{"compound": "BiSb3Se3Te3", "system": "sheet, +3% uniaxial strain in its plane, at right angles to a shortest lattice vector", "method": "DFT-LDA", "remark": "doubtful", "valence band maximum below the vacuum level [eV]": 5.7}
{"compound": "trigonal Ni₃PtGeSi", "space_group": "P3m1", "method": "GGA-PBEsol", "near-Fermi-level density of states (DOS, window half-width ≈ 0.2 eV) [states/eV per atom]": 0.552, "polarization-averaged intraband plasma energy [eV]": 5.101, "Drude plasma frequency for light polarized in the basal plane [eV]": 5.527, "Drude ħω_p (c-axis component) [eV]": 4.120, "direction-averaged ρλ [10⁻¹⁶ Ω m²]": 9.373, "basal-plane ρλ [10⁻¹⁶ Ω m²]": 8.160}
{"compound": "Ge2SSe", "system": "sheet", "method": "HSE06@PBE", "theoretical E_g [eV]": 1.8}
{"compound": "orthorhombic Cs₂Se", "space_group": "Fdd2", "method": "GGA-PBE", "remark": "doubtful: it includes the strain energy of another functional's geometry", "ΔE_f [eV/atom]": -1.0}
{"compound": "tetragonal MnLiAs", "space_group": "P4/nmm", "system": "(001) in-plane biaxial strain of +1%", "method": "GGA-PBEsol", "volume per atom [Å³ per atom]": 17, "lab value": "unstrained MnLiAs (P4/nmm): volume = 18.72 Å³/atom (diffraction)"}
{"compound": "PdPtS₄", "system": "nanosheet, strained -3% along both in-plane axes", "method": "GGA-PBE", "electron affinity [eV]": 5.1}
{"compound": "rhombohedral CrKSe₂", "space_group": "R3̄m", "method": "GGA-PBE", "net magnetic moment μ [μB per atom]": 0.8, "lab value": "saturation moment per atom = 0.6825 μB (in a saturating field, 2 K, vibrating-sample magnetometry)"}
{"compound": "YInGa2O6", "space_group": "R3", "method": "MACE-MPA-0 (machine-learned potential)", "volume per atom [Å³ per atom]": 12}